{"compound": "lanthanum lutetium oxide (LaLuO3)", "space_group": "C2/m, No. 12", "method": "DFT-r2SCAN", "volume per atom [A^3/atom]": 14.7}
{"compound": "GeFe2O4", "space_group": "I-42m, No. 121", "method": "PET-OMat-S (machine-learned potential)", "remark": "not the ground state; doubtful: it relaxed to a cell whose proportions differ from the given one's by over 8%", "volume per atom [A^3/atom]": 14.3, "lab value": "GeFe2O4 (Fd-3m): volume 10.63 Å³/atom (diffraction)"}
{"compound": "Cr3Fe3Sn2", "space_group": "P-6m2", "system": "+2% uniaxial strain along [0001]", "method": "DFT-PBE", "volume per atom [A^3/atom]": 14.4}
{"compound": "TiNb5W2C4", "space_group": "Pm", "system": "-0.8% uniaxial strain along [001]", "method": "DFT-PBEsol", "volume per atom [A^3/atom]": 13.1}